We ran PET-MAD-S 1.6 (machine-learned potential) on ZrSiO4 (P2/c) (remark: without LO-TO splitting) and found that its highest phonon wavenumber at q = 0 (without LO–TO splitting) is 943 1/cm. Measurements on ZrSiO4 (zircon, tetragonal, I41/amd) find a highest zone-centre phonon of 1008 cm⁻¹ (Raman spectroscopy).

We ran PET-OMAD-S+D3(BJ) (machine-learned potential) on zirconium silicon telluride (ZrSiTe) (P4/nmm) (-2% uniaxial deformation along [110]) (remark: without LO-TO splitting) and found that its highest phonon wavenumber at q = 0 (without LO–TO splitting) is 339 1/cm.

We ran DFT-PBE on LaLuF6 (P2/m) (remark: without LO-TO splitting) and found that its highest phonon wavenumber at q = 0 (without LO–TO splitting) is 444 1/cm.

When wurtzite ZnSe (P63mc) is calculated with DFT-PBEsol (remark: without LO-TO splitting), the highest phonon wavenumber at q = 0 (without LO–TO splitting) is 214 1/cm. In experiments on ZnSe (zinc blende, F-43m), the highest zone-centre phonon is 205 cm⁻¹ (powder, 300 K, Raman scattering).

When B20 cobalt monosilicide (P213) (-4.5% isotropic strain within the (001) plane) is calculated with GFN1-xTB (tight binding) (remark: without LO-TO splitting), the highest phonon wavenumber at q = 0 (without LO–TO splitting) is 505 1/cm. In the lab, unstrained CoSi (B20 cubic, P213) shows a highest zone-centre phonon of 423.4 cm⁻¹ (single crystal, 40 K, inelastic neutron scattering).

We ran MACE-MPA-0 (machine-learned potential) on Cd2AlNbS6 (R3) (remark: without LO-TO splitting) and found that its highest phonon wavenumber at q = 0 (without LO–TO splitting) is 344 1/cm.

When CdHgSeTe (Pmm2) is calculated with PET-OMat-S (machine-learned potential) (remark: without LO-TO splitting), the highest phonon wavenumber at q = 0 (without LO–TO splitting) is 156 1/cm.

We ran PET-OMAD-S+D3(BJ) (machine-learned potential) on CaMgCl4 (C2/m) (+2% uniaxial deformation along [010]) (remark: without LO-TO splitting) and found that its highest phonon wavenumber at q = 0 (without LO–TO splitting) is 323 1/cm.